Formula; Space group; System; measured; Theory; Remark; Result
WSSe; P3m1; -; WSSe (alloy, P63/mmc): optical gap 1.77 eV (1 layer, micro-photoluminescence peak); HSE06@PBE; -; calculated E_g^dir 1.836 eV
B₅P₃As₂; R3m; -; -; PET-OMAD-S (machine-learned potential); -; E_form -0.25 eV atom⁻¹
WVS2Se2; P3m1; +2.4% biaxial strain in the (0001) plane; -; LDA; -; "density of states within about 0.2 eV of the Fermi energy 0.446 states/eV per atom; degree of spin polarisation around E_F -31.85 %; maximum local spin moment 0.496 Bohr magnetons"
PrN₂; Fm-3m; at 6 gigapascals; -; PBEsol; -; density of states within about 0.2 eV of the Fermi energy 1.257 states/eV per atom
WSiC2; Pm; -; -; SevenNet-l3i5 (machine-learned potential); without LO-TO splitting; highest Γ-point phonon frequency 903 1/cm
InGaAl₂P₄; P3m1; P3m1 ordering, 30% unlike pairs; -; PBEsol; -; average volume per atom 21.5 Å³ per atom
In₅GaP₆; P3m1; -; -; PET-OMat-S+D3(BJ) (machine-learned potential); -; compression modulus 67 GPa
Ti₂CO₂; I-4m2; -; -; PET-MAD-S 1.6 (machine-learned potential); -; average volume per atom 12.7 Å³ per atom
HfPtSi₂; Pmc2₁; -; -; r2SCAN; -; calculated band gap E_g 0.00 eV
AuBeSb; P63mc; -; -; PET-MAD-S 1.6 (machine-learned potential); -; "arithmetic mean of the Voigt and Reuss shear moduli 15.24 GPa; E_Hill 42.64 GPa; single-crystal elastic constant C11 109.2 GPa; single-crystal elastic constant C12 93.13 GPa; single-crystal elastic constant C13 44.00 GPa; single-crystal elastic constant C33 82.51 GPa"
Ba2BiTaO6; Pmm2; -; Ba2BiTaO6 (R-3): band gap 3.2 eV (film, 40 nm, optical absorption); HSE06@PBE; -; calculated band gap E_g 3.03 eV
CuAu-ordered GaAlAs₂; P-4m2; biaxially strained by +2% in the (001) plane; -; GFN1-xTB (tight binding); -; lowest optical-branch frequency at the BZ center (negative for an imaginary mode) 61.41 1/cm